Calculated properties

Compound  Space group  Case  lab value  Theory  Result
cubic CaZrO$_3$  Pm-3m  -  a = 4.02 Å (diffraction); CaZrO3 (perovskite type, Pnma): density = 4.621 g/cm³ (X-ray cell volume)  DFT (r2SCAN)  lattice constant a 4.115 Å; density 4.274 g/cm³; mean distance to the nearest neighbour 2.228 Å
rhombohedral CrCl$_3$  -  -  a = 6 Å (FeCl3 type); CrCl3 (hexagonal): density = 2.87 g/cm³ (298 K)  r²SCAN+rVV10  lattice constant a 5.960 Å; lattice constant c 17.24 Å; density 2.976 g/cm³; mean distance to the nearest neighbour 2.345 Å; shortest distance from Cl to its first shell of neighbours 2.345 Å; longest distance from Cl to its first shell of neighbours 2.347 Å
Au$_2$Bi$_2$PNCl$_2$  R3m  at 1.5 GPa  -  rVV10  lattice constant a 3.956 Å; lattice constant c 42.55 Å; density 8.013 g/cm³; mean distance to the nearest neighbour 2.503 Å; shortest distance from Au to its first shell of neighbours 2.286 Å; longest distance from Au to its first shell of neighbours 2.460 Å
Cs$_2$PtAuO$_6$  Fm-3m  at 5 GPa  -  DFT-PBE  lattice constant a 8.342 Å; density 8.625 g/cm³; mean distance to the nearest neighbour 2.191 Å; shortest distance from Pt to its first shell of neighbours 1.972 Å; longest distance from Pt to its first shell of neighbours 1.972 Å; change in volume -6.033 %
CrTiCN  R3m  -  -  DFT-PBEsol  lattice constant a 2.959 Å; lattice constant c 14.18 Å; density 5.833 g/cm³; mean distance to the nearest neighbour 2.047 Å; shortest distance from N to its first shell of neighbours 2.084 Å; longest distance from N to its first shell of neighbours 2.098 Å
CrTi$_2$VC$_4$  C2/m  -0.8% biaxial strain in the (100) plane  -  DFT (r2SCAN)  lattice constant a 9.951 Å; lattice constant b 2.946 Å; lattice constant c 5.108 Å; density 5.552 g/cm³; mean distance to the nearest neighbour 2.080 Å; shortest distance from Ti to its first shell of neighbours 2.128 Å
ordered Sn$_{0.5}$Ge$_{0.25}$Si$_{0.25}$  P3m1  -  -  DFT-PBE  lattice constant a 4.322 Å; lattice constant c 7.120 Å; density 4.876 g/cm³; mean distance to the nearest neighbour 2.645 Å
Cu$_2$ZnSnS$_4$  I-4  +1% biaxial strain in the (001) plane  unstrained Cu2ZnSnS4 (kesterite, I-4): density = 4.564 g/cm³ (300 K, X-ray); unstrained Cu2ZnSnS4 (I-4): a = 5.434, c = 10.85 Å (293 K, diffraction)  DFT (r2SCAN)  lattice constant a 5.466 Å; lattice constant c 10.69 Å; density 4.569 g/cm³; mean distance to the nearest neighbour 2.329 Å; shortest distance from Sn to its first shell of neighbours 2.441 Å; longest distance from Sn to its first shell of neighbours 2.441 Å